Formula; Space group; Case; Method; Remark; Result; experiment
CdSn2As2; R-3m; -; LDA; -; ΔHf -0.1 eV/atom; -
molybdenum titanium nitride Mo2TiN3; P-6m2; -; GGA-PBEsol; -; compression modulus 347 GPa; -
AlRhCo2; R-3m; -; GGA-PBEsol; doubtful; spin polarisation of the electronic states near the Fermi level -15.68 %; -
AlB5N3P3; Cm; -2.4% biaxial strain in the (001) plane; PBE+D3(BJ); -; "strain energy 11.08 meV/atom; mean in-plane stress σ∥ (positive = tensile) -6.309 GPa"; -
potassium scandium cadmium fluoride KScCd2F8; Cm; uniaxial strain ε = -0.75% along [010]; GGA-PBE; -; maximum distance from Sc to its first-shell neighbors 2.072 Å; -
VAu4; I4/m; -; GGA-PBEsol; -; magnetization M 0.4 μ_B/atom; saturation moment per atom 0.2 μB (0 K, approximate value, ordered alloy)
strontium magnesium zirconium oxide Sr4MgZr3O10; I-4m2; at the lattice parameters of Sr4MgTi3O10; GGA-PBEsol; doubtful: the average over energy may be far from the value at the Fermi level itself, and can even change the other way; average DOS within approximately ±0.4 eV of the Fermi level 0.251 states/eV per atom; -
hafnium zirconium nitride HfZr2N3; C2/c; -; SevenNet-l3i5 (machine-learned potential); -; "polycrystalline transverse sound velocity 3.637 km s⁻¹; elastic Debye temperature θD 526.8 K"; -
Fe2PtNi; Pmmm; +2.4% uniaxial strain along [010], other dimensions held; LDA; -; magnetization M 1.6 μ_B/atom; -
RuRhCo2Al4; Pmm2; +1.5% uniaxial strain along [001], other dimensions held; GGA-PBEsol; -; "average DOS within approximately ±0.4 eV of the Fermi level 0.410 states/eV per atom; strain energy 2.951 meV/atom; applied uniaxial stress (σ > 0 for tension) 5.339 GPa"; -
zinc-blende AlP; F-43m; +0.75% biaxial strain in the (001) plane; PET-OMAD-S (machine-learned potential); -; mean atomic volume 21 A^3/atom; -
Al-Ag compound AlAg3; Pm-3m; -; EAM (force field); without LO-TO splitting; highest Γ-point phonon frequency 232 cm^-1; -
TaNbP2; Pmm2; -; PET-OMat-S (machine-learned potential); -; mean atomic volume 16 A^3/atom; -
Ga8P3As5; R3m; -; GGA-PBEsol; -; mean atomic volume 22 A^3/atom; -
In5PAs4; R3m; -; GGA-PBE; -; mean atomic volume 29 A^3/atom; -
zincblende AlAs; -; (001) in-plane biaxial strain of +0.75%; HSE06@PBE; -; calculated E_gap 2.0 eV; unstrained AlAs (F-43m): band gap 2.16 eV (approximate)
manganese gallium nitride Mn3GaN; Pm-3m; +5.4% shear, axes [110] and [001]; GGA-PBE; -; "average distance from each atom to its closest neighbor 2.033 Å; shortest center-to-vertex distance in the Mn coordination polyhedron 1.887 Å; maximum distance from Mn to its first-shell neighbors 1.887 Å"; -
In3Ga2AsSb4; R3m; (0001) in-plane biaxial strain of -2.4%; MACE-MPA-0 (machine-learned potential); -; "strain energy 11.10 meV/atom; mean in-plane stress σ∥ (positive = tensile) -2.306 GPa"; -
potassium sodium manganese chloride K3NaMnCl6; R-3c; magnetic ordering: ferromagnetic; LDA; -; "lattice parameter a 11.55 Å; c-axis length 13.44 Å; crystal density 2.616 g/cm³; average distance from each atom to its closest neighbor 2.660 Å"; K3NaMnCl6 (R-3c): a = 12.097, c = 13.956 Å (diffraction)
zinc-blende BeSe; F-43m; +2% uniaxial strain along [110], other dimensions held; GGA-PBEsol; without LO-TO splitting; highest Γ-point phonon frequency 502 cm^-1; BeSe (F-43m): highest zone-centre phonon 501 cm⁻¹ (film, Raman scattering)
Sn2S3Se; Ima2; (001) in-plane biaxial strain of +1%; GGA-PBEsol; -; calculated E_gap 0.6 eV; -
Sb2S3; -; sheet; LDA; -; calculated direct gap Eg,dir 0.935 eV; -
CdMgC2S6; R-3; (0001) in-plane biaxial strain of +1%; revTPSS; -; average electron effective mass 0.52 m_0; -
In-La compound InLa; Pm-3m; at the lattice parameters of ThLa; rev-vdW-DF2; -; calculated E_gap 0.0 eV; -